Co2PdPtGe4 (Pm, No. 6) / DFT (PBE) / density of states within about 0.2 eV of the Fermi level: 0.335 states/eV per atom
Li2ClI (P3m1, No. 156) / PET-MAD-S 1.6 (machine-learned potential) / energy of formation: -1.77 eV per atom
Ba2SrSn3O9 (P-3m1) / DFT (PBEsol) (remark: doubtful) / hole mass (harmonic mean over directions): 1.002 m_e
HInO2 (Pmn21, No. 31), under uniaxial strain of -3% in the [001] direction / DFT (PBEsol) / calculated smallest direct gap: 1.976 eV [lab value: HInO2 (Pmn21): optical gap 3.7 eV (at an unstated temperature, by diffuse reflectance, on a powder)]
Li2AsPS6 (Cm), +3% biaxial strain in the (100) plane / PBE+SOC / calculated smallest direct gap: 1.827 eV
InNaSe2 (R-3m, No. 166), under uniaxial strain of +2.4% in the [1-100] direction / HSE06@PBE / calculated band gap: 1.72 eV
AlInSc2N4 (P2/m, No. 10) / DFT-LDA / volume: 10.6 Å³ per atom
WCrO6 (P4/mmm), -1% biaxial strain in the (001) plane / PBEsol+U / net moment: 0.02 μB per atom
SnC2O6 (C2, No. 5) / DFT (PBEsol) / mean electron mass: 0.66 electron masses
Hg2TeS (P-4m2, No. 115), constrained to the Cd2TeS lattice / DFT (PBE) (remark: without LO-TO splitting) / top optical phonon: 204 cm⁻¹
ZrHf2SiO8 (Amm2, No. 38), constrained to the Hf2ZrTiO8 lattice / r2SCAN+rVV10 / calculated smallest direct gap: 3.891 eV
VTa2NbC4 (Pmm2), -2.25% uniaxial strain along [100], other dimensions held / DFT-LDA / energy relative to the unstrained cell: 10.87 meV/atom / uniaxial stress, positive in tension: -14.96 GPa